Computed values

Crystal, Space group, System, Functional, Remark, Result, experiment
In2PSb, P3m1, -, PBE, -, average volume per atom 31.3 A^3/atom, -
In2NSb, P-4m2, at 3 GPa, PBEsol, -, mean density of states in a window of roughly ±0.2 eV centred on EF 0.403 states/eV per atom; avg. Fermi velocity vF 4.912 10⁵ m/s, -
molybdenum(IV) telluride, -, "atomically thin sheet, biaxial strain ε∥ = -1.2%", LDA, -, E_vac − E_VBM 5.10 eV, -
hexagonal rhenium diboride, "P6_3/mmc, #194", at p = 8 GPa, PBE, -, mean density of states in a window of roughly ±0.2 eV centred on EF 0.211 states/eV per atom, -
GeSi5, "P3m1, #156", -, PET-OMAD-S (machine-learned potential), -, wavenumber of the lowest-lying optical phonon at the Brillouin zone centre (negative if imaginary) 77.31 cm^-1, -
GeBiSbTe4, "R3m, #160", -, rev-vdW-DF2, -, average volume per atom 31.9 A^3/atom, -
AuAg, "P-6m2, #187", -, PBE+SOC, doubtful, mean density of states in a window of roughly ±0.2 eV centred on EF 0.311 states/eV per atom, -
PtNiCu2, "C2/m, #12", -, WC, -, mean density of states in a window of roughly ±0.2 eV centred on EF 0.609 states/eV per atom; avg. Fermi velocity vF 4.582 10⁵ m/s, -
scandium monotelluride, "P6_3/mmc, #194", +1% [0001] uniaxial strain, r²SCAN, -, mean strain normal to the load axis -0.397 %, -
Al2GaP2As, "Imm2, #44", -, SevenNet-0 (machine-learned potential), -, formation energy -0.54 eV per atom, -
VCoSi, "F-43m, #216", +2% [001] uniaxial strain, r²SCAN, -, computed Eg (direct) 1.271 eV, -
ordered Ga0.75Al0.25P0.25As0.75, "Cm, #8", -, r²SCAN, doubtful: it includes the strain energy of another functional's geometry, formation energy -0.51 eV per atom, -
Ru2NiAl3, "Cmmm, #65", -0.75% (001) biaxial strain, PBEsol, -, longest center-to-vertex distance in the Ru coordination polyhedron 3.036 angstrom; lattice strain Δd/d0 of the (001) planes 0.561 %, -
alpha-lithium metaaluminate, -, -, LDA, without LO-TO splitting, top zone-centre optical mode 727 cm^-1, -
NaLi2Bi3S6, "C2/m, #12", +3% (010) biaxial strain, PBE, -, "wavenumber of the lowest-lying optical phonon at the Brillouin zone centre (negative if imaginary) -103.3 cm^-1; relative permittivity εr (electronic contribution, averaged over directions) 8.827; n_avg (long-wavelength limit, mean over directions) 2.971", -
La4TiCAs4, "P-6m2, #187", at p = 4 GPa, PBEsol, doubtful, mean density of states in a window of roughly ±0.2 eV centred on EF 0.329 states/eV per atom, -
ScAsSe2Te, "R3m, #160", in the ScSbSe2Te lattice, vdW-DF-cx, -, computed bandgap energy 0.85 eV, -
RbBi2, "Fd-3m, #227", -, LDA, -, average volume per atom 35.6 A^3/atom, -
CuCl2, -, "sheet, +1.5% uniaxial strain in its plane, at right angles to a shortest lattice vector", r²SCAN, doubtful, E_vac − E_VBM 7.07 eV, -
w-boron nitride, -, -3% [0001] uniaxial strain, PBEsol+D3(BJ), without LO-TO splitting, top zone-centre optical mode 1156 cm^-1, "unstrained BN (hexagonal, AA' stacking, P63/mmc): highest zone-centre phonon = 1367 cm⁻¹ (infrared spectroscopy)"
lead zirconium oxide, "Amm2, #38", +1.5% [010] uniaxial strain, PBEsol, -, wavenumber of the lowest-lying optical phonon at the Brillouin zone centre (negative if imaginary) -70.66 cm^-1, -
Hg2AsBr, "R3m, #160", -, PBE+D3(BJ), -, average volume per atom 31.8 A^3/atom, -
Sn5S3Se7, P3m1, -1.5% biaxial strain in the (0001) plane, LDA, -, average volume per atom 23.4 A^3/atom, -
nickel monoxide, "R-3m, #166", +1% (0001) biaxial strain, PBEsol, -, a 2.955 angstrom; lattice parameter c 6.999 angstrom; density 7.031 g/cm3; average nearest-neighbor distance 2.067 angstrom; shortest Ni nearest-neighbour distance 2.067 angstrom; longest center-to-vertex distance in the Ni coordination polyhedron 2.067 angstrom, "unstrained NiO (NaCl type, rhombohedrally distorted, R-3m): a = 4.18 Å; unstrained NiO (trigonal, R-3m): density = 6.79 g/cm³ (296 K, X-ray density)"